Calculated properties

Within r2SCAN+rVV10, Ge9As [P3m1] is found to have a V/N of 22.4 Å^3/atom.
Nd2MgTiO6 [P21/c] was studied in r2SCAN, where its V/N equals 11.9 Å^3/atom.
MoGaAl4 [C222_1] was studied in r2SCAN, where its V/N equals 15.2 Å^3/atom.
Within r2SCAN, Li2WO4 [R-3] is found to have a V/N of 13.5 Å^3/atom. In the lab, it shows a volume of 13.61 Å³/atom (diffraction).
Ac8(AsO3)7(AsO4) [Pm] was studied in r2SCAN, where its V/N equals 15.2 Å^3/atom.
Within r2SCAN+rVV10, Li11Ta3O12F2 [C2/m] is found to have a V/N of 8.7 Å^3/atom.
lead tetrafluoride [I4/mmm] was studied in optB86b-vdW, where its V/N equals 15.0 Å^3/atom. In experiments on it, the volume is 14.48 Å³/atom (diffraction).
Within PBEsol, Co5Ni3Si4 [Pm] is found to have a V/N of 10.4 Å^3/atom.